DFT results

With PET-OMAD-S (machine-learned potential), we obtain for C54 TiSi2 an atomic volume of 14 Å3/atom. When TiSi2 (Fddd) is measured, the volume is 14.14 Å³/atom (diffraction).

Calculations on face-centered cubic Au with PBEsol yield an atomic volume of 17 Å3/atom. Experimentally, it has a volume of 16.88 Å³/atom (293 K, diffraction).

Calculations on tetragonal ordered Hf0.5Zr0.25Ti0.25O2 in P-42m with PET-OMAD-S (machine-learned potential) yield an atomic volume of 11 Å3/atom.

With PBEsol, we obtain for hexagonal YLuO3 in P6_3/mmc an atomic volume of 14 Å3/atom.

With r2SCAN, we obtain for hexagonal ZrWN2 in P-6 an atomic volume of 12 Å3/atom.

Calculations on tetragonal Zn2BiSbN4 in I-4m2 with PBEsol yield an atomic volume of 12 Å3/atom.

Calculations on AgInTe2 chalcopyrite with r2SCAN yield an atomic volume of 34 Å3/atom. Measurements on AgInTe2 (I-42d) find a volume of 33.02 Å³/atom (diffraction).

With PET-MAD-S 1.6 (machine-learned potential), we obtain for tetragonal LaPd2Sb2 in P4/nmm an atomic volume of 23 Å3/atom.